DFT results

## Mn<sub>2</sub>AuIn in P4/mmm, no. 123, under biaxial strain of -1% in the (110) plane
PBE results
density of states within about 0.4 eV of the Fermi energy: 0.588 states/eV per atom
largest atomic spin magnetic moment: 3.632 μ_B
total energy per atom referenced to zero strain: 2.182 meV/atom
mean in-plane stress σ<sub>∥</sub> (positive = tensile): -1.994 GPa

## FeCoNi<sub>2</sub>B<sub>4</sub> in Cm, no. 8
LDA results
remark: doubtful: it includes the strain energy of another functional's geometry
energy difference ΔE with respect to the Pmm2 arrangement having 60% dissimilar-atom pairs: -4.932 meV/atom

## TiPbSe<sub>2</sub>Te<sub>2</sub>, nanosheet
rVV10 results
remark: doubtful
electron work function: 5.4 eV

## NiAg in Cmmm, no. 65
PBEsol results
net spin moment: 0.1 μ_B/atom

## NiMo in P2/m, no. 10
SevenNet-l3i5 (machine-learned potential) results
frequency of the lowest Γ-point optical mode (negative values denote imaginary frequencies): -29.05 cm-1

## Pb<sub>3</sub>ZrTi<sub>2</sub>O<sub>9</sub> in P4/mmm, no. 123
LAK results
calculated minimum vertical band gap: 2.185 eV

## ordered InP<sub>0.2</sub>Sb<sub>0.8</sub> in R3m, no. 160
PBE results
remark: doubtful
density of states within about 0.2 eV of the Fermi energy: 0.047 states/eV per atom

## Hg4Te2SeS in Cm
r2SCAN results
reciprocal of the direction-averaged inverse hole effective mass: 1.199 mₑ

## ZrCrCu<sub>6</sub> in Pmm2, no. 25
MACE-MPA-0 (machine-learned potential) results
bulk modulus B<sub>0</sub>: 132 GPa

## Hf<sub>3</sub>AlC<sub>2</sub> MAX phase in P6<sub>3</sub>/mmc, no. 194
r2SCAN results
volume per atom: 15 Å³/atom

## CdCoO<sub>2</sub> in P-4m2, no. 115
PBE results
remark: not the ground state
ΔE<sub>f</sub>: -0.9 eV per atom

## In<sub>2</sub>GaAlN<sub>4</sub> in I-4, no. 82, (001) in-plane biaxial strain of +3%, no out-of-plane cell relaxation
PBEsol results
average nearest-neighbour interatomic distance: 2.010 Å
minimum first-shell distance around Al: 1.937 Å
maximum first-shell Al–neighbour separation r<sub>max</sub>: 1.937 Å

## Ga<sub>4</sub>NPAs<sub>2</sub> in R3m, no. 160
r2SCAN results
a: 3.786 Å
lattice parameter c: 37.09 Å
D<sub>calc</sub>: 5.125 g/cm3
average nearest-neighbour interatomic distance: 2.242 Å

## Ba<sub>2</sub>PbSnO<sub>6</sub> in Fm-3m, no. 225
r2SCAN results
volume per atom: 15 Å³/atom

## beta-NaFeO2-type MgSiN<sub>2</sub>, +2.4% strain applied along the [010] axis
HSE03 results
calculated energy gap: 5.2 eV
lab value: unstrained MgSiN2 (Pna21): band gap = 5.6 eV (X-ray emission and absorption)

## Gd<sub>3</sub>Mn<sub>6</sub>Co<sub>5</sub>B<sub>4</sub> in P6/mmm, no. 191
PBE+U results
calculated band gap on the k-point mesh, which may exceed the true gap (0 if below 0.1 eV): 0.00 eV

## Mg<sub>2</sub>MoN<sub>2</sub>F in P-6m2, no. 187
LDA results
density of states within about 0.2 eV of the Fermi energy: 0.284 states/eV per atom

## galena (PbS) in Fm-3m, no. 225
GW (G0W0@PBE) results
calculated minimum vertical band gap: 0.672 eV
lab value: smallest direct gap = 0.41 eV (rocksalt, 300 K)

## Hf2VRh in Cmmm
PBEsol results
remark: doubtful
energy difference ΔE with respect to the P4/mmm arrangement having 33% dissimilar-atom pairs: 14.90 meV/atom

## C14 TiMn<sub>2</sub>, under biaxial strain of +2.4% in the (0001) plane
PBEsol results
net spin moment: 0.2 μ_B/atom

## CaMnSi in P4/nmm, no. 129, +1.5% strain applied along the [001] axis
PBE results
volume per atom: 20 Å³/atom
lab value: unstrained CaMnSi (P4/nmm): volume = 20.81 Å³/atom (diffraction)

## CrFe<sub>3</sub>O<sub>6</sub> in R3, no. 146
CHGNet 0.3.0 (machine-learned potential) results
remark: without LO-TO splitting
top zone-centre optical mode: 560 cm-1

## Sr<sub>2</sub>RuNbO<sub>6</sub> in P4/mcc, no. 124
PBEsol results
D<sub>calc</sub>: 6.230 g/cm3
average nearest-neighbour interatomic distance: 2.104 Å
a: 5.582 Å
lattice parameter c: 7.958 Å

## TiYAl<sub>2</sub>O<sub>6</sub> in I-42m, no. 121
PBEsol results
largest atomic spin magnetic moment: 0.855 μ_B

## KCsClI in P4/mmm, at 0.5 GPa
PBEsol results
volume per atom: 44 Å³/atom

## K<sub>4</sub>AsF in R-3m, no. 166
PET-MAD-S 1.6 (machine-learned potential) results
elastic modulus C<sub>44</sub>: 14.97 GPa

## Ti<sub>3</sub>W<sub>2</sub>Al<sub>11</sub> in P4mm, no. 99, -1.6% strain applied along the [110] axis
EAM (force field) results
total energy per atom referenced to zero strain: 1.358 meV/atom
σ (uniaxial, tension positive): -1.657 GPa

## Nb<sub>2</sub>CoInS<sub>2</sub> in Pm, no. 6, under biaxial strain of -1.5% in the (001) plane
PBE results
maximum first-shell In–neighbour separation r<sub>max</sub>: 2.939 Å
out-of-plane strain ε<sub>⊥</sub> for the (001) orientation: 1.479 %

## InGa3Al2N6 in P-4m2, -1.5% biaxial strain in the (001) plane
PBE results
total energy per atom referenced to zero strain: 4.012 meV/atom
mean in-plane stress σ<sub>∥</sub> (positive = tensile): -3.646 GPa

## Sc<sub>2</sub>BiAlO<sub>6</sub> in Cm, no. 8
PBEsol results
reciprocal of the direction-averaged inverse hole effective mass: 1.206 mₑ

## Cs2HgPBr6 in P4/mmm
r2SCAN results
calculated energy gap: 0.0 eV

## YLiSi in P-62m, no. 189, under biaxial strain of -3.6% in the (0001) plane
rSCAN results
remark: doubtful
density of states within about 0.2 eV of the Fermi energy: 0.088 states/eV per atom